body-centered cubic molybdenum, -0.8% biaxial strain parallel to (001) by r2SCAN meta-GGA -> electronic density of states near the Fermi level (within about 0.2 eV) 0.565 states/eV per atom, Fermi-surface average of vF 8.356 10⁵ m/s, polarization-averaged intraband plasma energy 8.764 eV, Drude ħω_p (ab-plane component) 8.789 eV, c-axis unscreened plasma energy 8.712 eV, orientationally averaged ρλ figure of merit 6.152 10⁻¹⁶ Ω m²; vs measured: Mo (Im-3m): product of resistivity and mean free path 7.7 10⁻¹⁶ Ω m² (film, 295 K, by Fuchs' model, Fuchs-Sondheimer fit of resistivity against thickness); unstrained Mo (Im-3m): plasma energy 7.2 eV (295 K, Drude fit), plasma energy 7.46 eV (Drude fit by eye to infrared optical constants), plasma energy 7.5 eV
GaPt in #198 by PET-OMAD-S (machine-learned potential) -> incompressibility 181 GPa